Calculated properties

formula  space group  system  method  remark  result  experiment
Np2Pt2In  P4/mbm, no. 127  (100) facet, 7.6 Å thin film  vdW-DF2  not the ground state; doubtful: it includes the strain energy of another functional's geometry  surface energy γ 1.0 J m-2  -
InAl4N5  I-4, no. 82  -  PBE0-1/3  -  theoretical widest gap in the density of states around EF 5.643 eV; theoretical electronic gap between occupied and empty levels 5.643 eV  Al0.8In0.2N (alloy, P63mc): band gap 4.44 eV (film, in the basal plane, 300 K, spectroscopic ellipsometry)
RuRh2Pt6  C2/m  neutral Ru vacancy, 36-atom cell  r2SCAN  -  electronic DOS in a window of about ±0.4 eV centered on the Fermi energy 1.386 states/eV per atom  -
Mn2CoGe  P4/mmm, no. 123  arsenic substitutional on germanium, 1 out of 8  PBEsol  -  length of lattice vector a 3.572 Å; lattice constant c 3.618 Å; average nearest-neighbor distance at the 12-coordinate dopant site 2.539 Å; change in average atomic volume -0.098 %  -
Pb4Sn2SeTe5  P3m1  Ag substituting for Pb (site 4 of 4), 1 in 12  r2SCAN  -  length of lattice vector a 4.515 Å; lattice constant c 22.09 Å; average nearest-neighbor distance at the 6-coordinate dopant site 3.119 Å; change in average atomic volume -2.572 %  -
ilmenite-type zinc metasilicate  -  magnesium substitutional on silicon, 1 out of 14  r2SCAN+D3(BJ)  -  total magnetization of the cell 2 Bohr magnetons; highest spin magnetic moment among all atomic sites 0.139 Bohr magnetons  -
iron monoboride (FeB)  Cmcm, no. 63  cobalt substitutional on iron, 1 out of 12  AM05  -  electronic DOS in a window of about ±0.4 eV centered on the Fermi energy 0.790 states/eV per atom; spin polarization ratio near the Fermi energy -47.65 %  -
Y2Te3  Fddd  (001) surface, 19.3 Å film  HSE06  -  surface energy γ 0.4 J m-2  -
LaGa  Cmcm, no. 63  -  r2SCAN  -  ΔHf -0.6 eV per atom  -
3R-gallium selenide  -  zinc substitutional on selenium (site 2 of 2), 1 out of 14  HSE06+D3(BJ)  doubtful  theoretical widest gap in the density of states around EF 0.770 eV  undoped GaSe (R3m): band gap 2.1 eV (Photoluminescence)
Ca2Ir3PtSi4  C222, no. 21  iron substitutional on iridium (4-fold site), 1 out of 9  HSE06  -  energy of substitution 2.5 eV  -
VMo3N4  P-6m2  -  r2SCAN  -  length of lattice vector a 2.816 Å; lattice constant c 11.24 Å  -
zinc molybdate (ZnMoO4)  -  nanosheet  LDA  -  theoretical widest gap in the density of states around EF 2.988 eV; theoretical electronic gap between occupied and empty levels 2.988 eV  -
Sn3SiGe4  Cm, no. 8  neutral tin-site vacancy (site 1 of 6), 48-site supercell  PBEsol  doubtful: a label or description may not fit the structure that was computed  electronic DOS in a window of about ±0.4 eV centered on the Fermi energy 0.172 states/eV per atom  -
Au3Cu  Pm-3m, no. 221  -  HSEsol  -  electronic DOS in a window of about ±0.4 eV centered on the Fermi energy 0.237 states/eV per atom  -
Ti2WSi2  P4/mbm, no. 127  -  PET-OMAD-S (machine-learned potential)  -  Voigt–Reuss–Hill shear modulus 116.4 GPa; E_Hill 287.4 GPa; C11 353.1 GPa; C12 135.9 GPa; C13 106.3 GPa; C33 250.2 GPa  -